Simulation summary

At the r2SCAN level, HgGaF$_4$ (space group P$\bar{1}$, No. 2) shows a volume per atom of 15.6 Å3/atom. At the r2SCAN level, Hg$_6$(PF$_6$)Te$_4$F$_3$ (space group P1, No. 1) shows a volume per atom of 28.9 Å3/atom. According to r2SCAN, Ho$_2$Ni$_2$AlB$_6$ (space group Cmmm, No. 65) has a volume per atom of 10.7 Å3/atom. According to r2SCAN, Co$_2$ZrIn (space group Fm$\bar{3}$m, No. 225) has a largest atomic magnetic moment of 1.46 μB, a J$_s$ of 0.00 T, an unsigned degree of spin polarisation at E$_F$ of 0.0 % and an E(lowest non-FM order) − E(FM) of -115 meV per magnetic atom. At the r2SCAN+rVV10 level, zinc blende GaSb (space group F$\bar{4}$3m, No. 216) shows a formation enthalpy of -0.21 eV atom⁻¹. Experiment gives it a formation enthalpy of -43.9 kJ/mol (298 K). According to r2SCAN, Ca2Nb2O7 (space group Cc) has a formation enthalpy of -3.16 eV atom⁻¹. In the lab, Ca2Nb2O7 (P21) shows a formation enthalpy of -3346 kJ/mol (298.15 K). According to r2SCAN, from the optical spectrum, CaPdAu (space group Pnma) has an intraband plasma energy ħω_p of 4.79 eV. At the r2SCAN level, Lu$_2$NH$_2$ (space group P$\bar{3}$m1, No. 164) shows a D$_{calc}$ of 10.71 g cm⁻³, an energy relative to competing phases of 13 meV atom⁻¹, an E$_{coh}$ per atom of 4.89 eV atom⁻¹ and a DOS at the Fermi level of 0.26 per eV per atom. According to r2SCAN, BaHI (space group P4/nmm, No. 129) has a D$_{calc}$ of 5.02 g cm⁻³, an energy relative to competing phases of -45 meV atom⁻¹ and an E$_{coh}$ per atom of 3.32 eV atom⁻¹. In the lab, it shows a density of 4.8 g/cm³ (PbClF type, 298 K). At the r2SCAN level, NaTaS$_3$ (space group Pnma, No. 62) shows a CBM effective mass of 0.19 m_e. At the PBEsol level, MgTiB$_4$ (space group P6/mmm, No. 191) shows an electrical resistivity at 300 K of 6.8 micro-ohm cm. According to r2SCAN, quasi-harmonic to first order, ThPaC$_2$ (space group R$\bar{3}$m, No. 166) has an average linear CTE at 300 K (r2SCAN) of 6.2 ppm/K, a mean α$_L$ (r²SCAN, 300–1000 K) of 6.6 ppm/K, a Grüneisen γ (300 K, r²SCAN) of 1.36 and a (∂P/∂T)_V at 300 K (r2SCAN) of 2.90 MPa/K. At the a calculation of effective masses (r2SCAN on HSE06's structure, without spin-orbit coupling) level, LiBa2AgH6 (space group P4/mmm) shows a mean hole effective mass m$_h$* of 0.23 m_e, an electron DOS mass of 0.62 m_e, an effective electron mass m$_n$* in the direction of lowest mass of 0.47 m_e, an electron effective mass in the heaviest direction of 0.75 m_e, an energy separation to the next conduction band at the CBM of 0.16 eV and a m*$_{DOS}$,h of 0.23 m_e. According to a calculation of effective masses (r2SCAN on HSE06's structure, without spin-orbit coupling), Tl$_2$SrO$_2$ (space group P$\bar{3}$m1, No. 164) has a ⟨m$_h$*⟩ (r²SCAN) of 1.46 m_e, an electron DOS mass of 0.30 m_e, an effective electron mass m$_n$* in the direction of lowest mass of 0.22 m_e, an electron effective mass in the heaviest direction of 0.36 m_e, an energy separation to the next conduction band at the CBM of 3.27 eV and a m*$_{DOS}$,h of 5.75 m_e. According to r2SCAN with the coupling to phonons, RuZn$_3$ (space group P6$_3$/mmc, No. 194) has an electronic heat capacity coefficient γ$_{el}$ (r2SCAN functional) of 5.39 mJ/(mol K²). At the PBEsol level, Ba$_2$TiOF$_6$ (space group Cc, No. 9) shows a D$_{calc}$ of 4.99 g cm⁻³. At the r2SCAN level, Mg$_2$Ti$_2$C (space group P$\bar{3}$m1, No. 164) shows a D$_{calc}$ of 3.11 g cm⁻³, an energy relative to competing phases of 0 meV atom⁻¹, an E$_{coh}$ per atom of 4.53 eV atom⁻¹ and a DOS at the Fermi level of 0.46 per eV per atom. At the r2SCAN level, Sc$_2$Zr$_2$MoTc$_7$ (space group P3m1, No. 156) shows a formation enthalpy of -0.32 eV atom⁻¹. According to r2SCAN, SrCaN (space group R3m, No. 160) has a magnetic moment of 0.00 μB per atom. At the linear response in PBEsol level, La$_5$Mg (space group R32, No. 155) shows an electron-phonon coupling strength of 1.16. At the r2SCAN level, double perovskite K$_2$LiScF$_6$ shows a formation enthalpy of -3.61 eV atom⁻¹. According to PBEsol, for the best-conducting or the mean polarisation, Ba$_6$Pd$_2$Si (space group P$\bar{6}$2m, No. 189) (wavelength: 633, thickness: 10) has a lowest plasmon energy ħω_p (highest-conductivity or averaged polarization) of 7.82 eV. According to r2SCAN, LuNiGa$_2$ (space group Cmcm, No. 63) has a D$_{calc}$ of 9.54 g cm⁻³, an energy relative to competing phases of -44 meV atom⁻¹, an E$_{coh}$ per atom of 4.35 eV atom⁻¹ and a DOS at the Fermi level of 0.33 per eV per atom. According to r2SCAN+rVV10, rock-salt LaP (space group Fm-3m) has a D$_{calc}$ of 5.10 g cm⁻³, an energy relative to competing phases of -237 meV atom⁻¹ and an E$_{coh}$ per atom of 5.71 eV atom⁻¹. As measured, it has a density of 5.18 g/cm³ (cubic) and a cohesive energy of 1050 kJ/mol, or 5.441 eV per atom (heats of formation). According to r2SCAN+rVV10, from the Fermi surface, ZrIrSn (space group P$\bar{6}$2m, No. 189) has a directionally averaged Drude plasma energy of 2.85 eV. At the r2SCAN+rVV10 level, KCeIO$_6$ (space group P312, No. 149) shows a D$_{calc}$ of 4.36 g cm⁻³, an energy relative to competing phases of 131 meV atom⁻¹ and an E$_{coh}$ per atom of 4.36 eV atom⁻¹. According to PBEsol, TcIr3 (space group P63/mmc) has an electrical resistivity at 300 K of 11.5 micro-ohm cm. According to HSE06, on the structure from r2SCAN, of the electrons alone, at long wavelengths, BaAlF$_5$ (space group P2$_1$2$_1$2$_1$, No. 19) has a refractive index from the HSE06 hybrid functional of 1.471 and an optical birefringence from the HSE06 hybrid functional of 0.014. At the r2SCAN level, LaBiO$_2$S (space group P3m1, No. 156) shows a volume per atom of 19.2 Å3/atom. At the r2SCAN+rVV10 level, Li$_5$Cu$_2$Ge$_2$ (space group P$\bar{3}$m1, No. 164) shows a D$_{calc}$ of 4.25 g cm⁻³, an energy relative to competing phases of 62 meV atom⁻¹, an E$_{coh}$ per atom of 2.97 eV atom⁻¹ and a DOS at the Fermi level of 0.21 per eV per atom. At the r2SCAN+rVV10 level, BaPd$_2$P$_2$ (space group I4/mmm, No. 139) shows a volume per atom of 20.7 Å3/atom. At the r2SCAN+rVV10 level, NaPt$_2$Se$_3$ (space group R$\bar{3}$m, No. 166) shows a D$_{calc}$ of 8.01 g cm⁻³, an energy relative to competing phases of 11 meV atom⁻¹ and an E$_{coh}$ per atom of 4.21 eV atom⁻¹.